{"formula": "trigonal cadmium iridium oxide CdIr₂O₆", "sg": "P-31m", "xc": "r²SCAN", "remark": "the magnetic order is undecided", "highest magnetic moment on any atom [μB]": 0.69, "μ_0M [T]": 0.00}
{"formula": "monoclinic intermetallic Nd₅Ir₂", "sg": "C2/c", "xc": "r²SCAN", "calculated density [g/cm³]": 9.09, "decomposition energy ΔE_d (compound minus competing phases) [meV/atom]": -17, "Fermi-level density of states [per eV per atom]": 0.94}
{"formula": "Sr3Hg3Bi4", "sg": "I-43d", "xc": "r2SCAN+rVV10", "calculated density [g/cm³]": 9.10, "decomposition energy ΔE_d (compound minus competing phases) [meV/atom]": -7, "atomization energy per atom [eV atom⁻¹]": 2.46}
{"formula": "tetragonal intermetallic Ag₄In₃ (1 1 2) surface", "sg": "I4/mmm", "xc": "r²SCAN", "E_vac − E_F [eV]": 4.27}
{"formula": "orthorhombic strontium iridium oxide SrIr₂O₆ (2 0 1) surface", "sg": "Pnma", "xc": "r²SCAN", "E_vac − E_F [eV]": 4.45}
{"formula": "Pd3HgPbSe2", "sg": "R-3m", "xc": "r²SCAN", "calculated energy gap [eV]": 0.00}
{"formula": "hexagonal zinc gallium oxide Zn₂Ga₂O₅", "sg": "P6₃/mmc", "case": "face: (1 0 6)", "xc": "r²SCAN", "average surface energy of the equilibrium crystal shape [J m-2]": 1.18, "flatness of the crystal's equilibrium form": 1, "particle elongation (Gibbs–Wulff construction)": 1.69, "ECS sphericity": 0.91, "formation energy E_f of 5 nm NPs [eV atom⁻¹]": -1.734, "relative area of the {106} form in the equilibrium morphology [%]": 20}
{"formula": "3R-copper aluminum oxide", "case": "H at an interstitial site (Hᵢ)", "xc": "the study of a defect (r2SCAN, against HSE06's band edges)", "E_f(defect) at E_F = (E_V + E_C)/2 for the most favorable chemical potentials [eV]": 1.84}
{"formula": "Ba3Mo2O9", "sg": "R-3m", "xc": "HSE", "calculated smallest direct gap [eV]": 3.47, "calculated electronic band gap E_g with SOC included [eV]": 3.45, "calculated density [g/cm³]": 6.30, "decomposition energy ΔE_d (compound minus competing phases) [meV/atom]": 46}
{"formula": "triclinic lanthanum stannate", "sg": "P-1", "xc": "r²SCAN", "compression modulus [GPa]": 107, "measured": "La2Sn2O7 (Fd-3m): bulk modulus = 188.9 GPa (powder, ultrasonic resonance)"}
{"formula": "orthorhombic aluminum molybdate", "sg": "Pbcn", "xc": "r²SCAN", "formation energy of a surface O vacancy [eV]": 4.48}
{"formula": "tetragonal terbium ruthenium aluminum silicide Tb₂RuAl₄Si₂", "sg": "I4/mmm", "xc": "r²SCAN", "compression modulus [GPa]": 98}
{"formula": "orthorhombic scandium titanium nitride ScTi₃N₄", "sg": "Cmmm", "xc": "r²SCAN", "surface energy γ of the lowest-energy face in its most stable termination at the nitrogen-rich limit [J m-2]": 1.27, "work function of the most stable termination of the lowest-energy surface in the N-rich limit [eV]": 2.24}
{"formula": "tetragonal intermetallic K₃Ir₂Zn₇", "sg": "I4/mmm", "xc": "r2SCAN+rVV10", "calculated energy gap [eV]": 0.00}
{"formula": "Sr3Ni2Ga3", "sg": "C2/m", "xc": "r²SCAN", "volume per atom [Å3/atom]": 24.3}
{"formula": "triclinic intermetallic Pd₂Cu₁₃ (1 -2 1) surface", "sg": "P-1", "xc": "r²SCAN", "E_vac − E_F [eV]": 4.82}
{"formula": "orthorhombic Y₄Sb₃Se", "sg": "Cmmm", "xc": "RPBE", "remark": "+0.56 eV on another face", "nitrogen adsorption energy calculated with the RPBE functional [eV]": 0.29}
{"formula": "rhombohedral ordered BaSe₀.₅S₀.₅", "sg": "R-3m", "xc": "the study of doping limits (r2SCAN+rVV10, against HSE06's band edges)", "p-type doping limit above the VBM [eV]": -0.26, "CBM energy minus n-type Fermi-level pinning energy [eV]": -1.50}
{"formula": "Li2C2H2N10·3H2O", "sg": "P-1", "xc": "G0W0 from r2SCAN", "bandgap calculated with G0W0 [eV]": 7.08}
{"formula": "tetragonal barium triselenide", "sg": "P-42₁m", "xc": "r²SCAN", "compression modulus [GPa]": 33}
{"formula": "Hf2Sb3Te", "sg": "Pnnm", "xc": "r2SCAN+rVV10", "heat of formation [eV atom⁻¹]": -0.52}
{"formula": "tetragonal Cu₁₆B₁₅AsSe₃₂", "sg": "I-4", "xc": "r2SCANh", "net magnetization [Bohr magnetons per atom]": 0.00}
{"formula": "tetragonal dysprosium copper germanide DyCu₂Ge₂", "sg": "I4/mmm", "xc": "r²SCAN", "remark": "4f moments left out", "net magnetization [Bohr magnetons per atom]": 0.00}
{"formula": "orthorhombic nickel titanium oxide NiTi₂O₅ (0 0 1) surface", "sg": "Cmcm", "xc": "r²SCAN", "specific surface energy [J m-2]": 0.97}
{"formula": "BiOS", "sg": "I4/mmm", "xc": "vdW-DF3-opt2", "calculated density [g/cm³]": 7.53, "decomposition energy ΔE_d (compound minus competing phases) [meV/atom]": 39}
{"formula": "orthorhombic BaAu₂GeSe₄", "sg": "I222", "xc": "r2SCAN+rVV10", "net magnetization [Bohr magnetons per atom]": 0.00}
{"formula": "cubic zirconium trialuminide", "xc": "r2SCAN+rVV10", "volume per atom [Å3/atom]": 17.0, "measured": "ZrAl3 (I4/mmm): volume = 17.28 Å³/atom (diffraction)"}
{"formula": "tetragonal intermetallic HfRh₂Au", "sg": "P4/mmm", "xc": "r²SCAN", "calculated density [g/cm³]": 15.33, "decomposition energy ΔE_d (compound minus competing phases) [meV/atom]": -26, "atomization energy per atom [eV atom⁻¹]": 5.93, "Fermi-level density of states [per eV per atom]": 0.67}
{"formula": "tetragonal intermetallic MnNi₁₅Al₄", "sg": "P4/mmm", "xc": "r²SCAN", "heat of formation [eV atom⁻¹]": -0.38}
{"formula": "tetragonal yttrium palladium silicide YPd₂Si₂ (1 0 2) surface", "sg": "I4/mmm", "xc": "r²SCAN", "E_vac − E_F [eV]": 3.93}
{"formula": "Heusler Co₂MnGe", "xc": "r²SCAN", "surface energy of the most stable facet and termination [J m-2]": 1.69}
{"formula": "CsCl-type RhIn (1 1 0) surface", "xc": "r²SCAN", "H₂O adsorption energy ΔE_ads in the molecular state from r2SCAN [eV]": -0.28}